Within PBE+D3(BJ), As₂SeTe₂ (R-3m, no. 166) (remark: without LO-TO splitting) is found to have a highest-frequency Γ mode without LO–TO splitting of 219 cm^-1. Within DFT (PBEsol), SrAg₄PbO₄ (C2, no. 5) is found to have a calculated minimum direct energy gap of 1.773 eV. ordered Hf₀.₇₅Zr₀.₂₅O₂ (P-4m2, no. 115) was studied in DFT-LDA, where its volume per atom equals 10.6 Å3/atom. Within TASK, wurtzite gallium phosphide (P6₃mc, no. 186) is found to have a directionally averaged hole effective mass (harmonic mean) of 0.315 m_0. As measured, GaP (F-43m) has a hole mass of 0.5 m_e (mean value). Within DFT (PBEsol), SnTi₃O₈ (P-4, no. 81) is found to have a volume per atom of 24.1 Å3/atom. Within DFT-LDA, a two-dimensional crystal of ordered SnS₁.₂₅Se₀.₇₅ (-1% in-plane uniaxial strain perpendicular to the shortest lattice vector) (remark: doubtful) is found to have an E_vac − E_CBM of 5.37 eV. Mn2PbBi (Amm2) was studied in DFT (PBE), where its magnetization M equals 0.00 μB per atom. Within DFT (PBE), ScPb₂SbO₆ (Fm-3m, no. 225) (-1% isotropic strain within the (111) plane) (remark: doubtful: the cells may differ in a second way, such as a distortion that only some of them made, so their differences needn't come from the stated change) is found to have a volume per atom of 13.7 Å3/atom. Within r²SCAN+D3(BJ), trigonal Se (P3221) (+4.5% shear strain between [1-100] and [0001]) (remark: doubtful: it relaxed to a cell whose proportions differ from the given one's by over 8%) is found to have a directionally averaged hole effective mass (harmonic mean) of 0.347 m_0, a strain-induced change in total energy of 3.575 meV/atom and a tangential stress of 0.911 GPa. In experiments on unstrained Se (trigonal, P3121), the hole mass is 1.4 m_e (density-of-states). Within r2SCAN meta-GGA, cubic CuRh₂O₄ is found to have a magnetization M of 0.15 μB per atom. SnSiO4 (F-43m) was studied in DFT (PBE), where its modulus of rigidity (Hill average) equals 22.22 GPa, its E_Hill equals 62.24 GPa, its elastic constant C11 equals 118.8 GPa, its elastic constant C12 equals 96.69 GPa and its elastic constant C44 equals 35.41 GPa. Within PET-MAD-S 1.6 (machine-learned potential), 4H-silicon carbide is found to have an incompressibility of 206 GPa. In the lab, SiC (P63mc) shows a bulk modulus of 220 GPa (4H, 300 K). Within revPBE+D3(BJ), rubidium telluride (P6₃/mmc, no. 194) (under 6 GPa) is found to have an effective mass of electrons of 0.27 m_0. Within GFN1-xTB (tight binding), WS2 (P63/mmc) (+2.4% biaxial strain in the (0001) plane) is found to have a calculated minimum direct energy gap of 1.775 eV. In experiments on unstrained WS2 (P63/mmc), the smallest direct gap is 1.97 eV (spectroscopic ellipsometry). Within DFT-LDA, MgNiCr₄O₈ (F-43m, no. 216) (+1.2% isotropic strain within the (111) plane) (remark: doubtful) is found to have a density of states within about 0.4 eV of the Fermi energy of 0.616 states/eV per atom and a spin polarization near EF of 17.03 %. Within DFT (PBE), germanium dioxide (I4₁/amd, no. 141) (remark: doubtful: it includes the strain energy of another functional's geometry) is found to have an E_f of -1.54 eV atom⁻¹. In the lab, GeO2 (hexagonal, P3121) shows a formation enthalpy of -551 kJ/mol (298 K). Within DFT (PBE), Li₂BiSbS₆ (R-3, no. 148) is found to have a calculated electronic band gap of 0.00 eV. ZrMoPt₄Si₆ (Pm, no. 6) (-1.5% axial strain in the [001] direction) was studied in DFT (PBEsol), where its lattice parameter a equals 5.514 Å, its unit-cell edge length b equals 3.576 Å, its unit cell dimension c equals 9.213 Å, its ρ_calc equals 10.38 g/cm³, its mean distance to the closest neighbouring atom equals 2.453 Å and its shortest center-to-vertex distance in the Si coordination polyhedron equals 2.404 Å. Fe₃Ni₂ (C2/m, no. 12) (-2.25% uniaxial deformation along [001], cell otherwise fixed) was studied in DFT (PBEsol), where its calculated electronic band gap equals 0.00 eV. Within r2SCAN meta-GGA, Co₃PdSi₄ (R3, no. 146) (+1% axial strain in the [0001] direction) is found to have a calculated electronic band gap of 0.00 eV. AgCu₂Sn (F-43m, no. 216) was studied in r2SCAN meta-GGA, where its lattice parameter a equals 6.332 Å, its ρ_calc equals 9.253 g/cm³ and its mean distance to the closest neighbouring atom equals 2.742 Å. lanthanum dititanate (Cmc2₁, no. 36) (-2.25% isotropic strain within the (001) plane) was studied in r²SCAN0, where its calculated minimum direct energy gap equals 5.968 eV. In experiments on unstrained La2Ti2O7 (monoclinic perovskite, P21), the band gap is 3.8 eV. Within DFT-LDA, Pb₂SiN₄ (Pm, no. 6) is found to have a ρ_calc of 8.477 g/cm³, a mean distance to the closest neighbouring atom of 1.947 Å, a lattice parameter a of 7.497 Å, a unit-cell edge length b of 3.236 Å, a unit cell dimension c of 8.827 Å and a lattice angle β of the conventional cell of 114.2 degrees. GdAgAl (P2₁/m, no. 11) was studied in PBE+U, where its lattice parameter a equals 7.347 Å, its unit-cell edge length b equals 4.631 Å, its unit cell dimension c equals 7.840 Å and its lattice angle β of the conventional cell equals 90.10 degrees. ZnAl₂SiO₆ (P-3m1, no. 164) (under 4.5 GPa) was studied in DFT-LDA, where its directionally averaged hole effective mass (harmonic mean) equals 1.361 m_0. Within DFT (PBEsol), TiTa₄NbC₆ (P3m1, no. 156) (+2.4% axial strain in the [0001] direction) is found to have a density of states within about 0.4 eV of the Fermi energy of 0.319 states/eV per atom, a strain-induced change in total energy of 8.837 meV/atom and a σ (uniaxial, tension positive) of 10.75 GPa. ordered Hf₀.₅Zr₀.₅Mo₂N₃ (P3m1, no. 156) (+1.6% isotropic strain within the (0001) plane) was studied in DFT (PBEsol), where its calculated electronic band gap equals 0.00 eV. Ba2SrTi3O9 (Cmmm) (+1.2% uniaxial strain along [100]) was studied in r2SCAN meta-GGA, where its lattice parameter a equals 5.686 Å, its unit-cell edge length b equals 16.80 Å, its unit cell dimension c equals 3.955 Å, its ρ_calc equals 5.711 g/cm³, its mean distance to the closest neighbouring atom equals 2.145 Å and its shortest center-to-vertex distance in the Ba coordination polyhedron equals 2.805 Å. Within PBE0@PBE, high quartz (silica) (+1.5% isotropic strain within the (0001) plane) is found to have a calculated electronic band gap of 8.17 eV. As measured, unstrained SiO2 (phase not stated) has a band gap of 9.0 eV (indirect). Within DFT (PBE), SnGe₂N₄ (Imma, no. 74) (+1.5% isotropic strain within the (001) plane) (remark: doubtful: the gap is so narrow that the bands may be inverted) is found to have a directionally averaged hole effective mass (harmonic mean) of 0.724 m_0. Within DFT (PBEsol), CaZn₂P₂ (P-3m1, no. 164) is found to have an effective mass of electrons of 0.32 m_0. HgBrI (P-4m2, no. 115) was studied in PBE+D3(BJ), where its directionally averaged hole effective mass (harmonic mean) equals 0.512 m_0.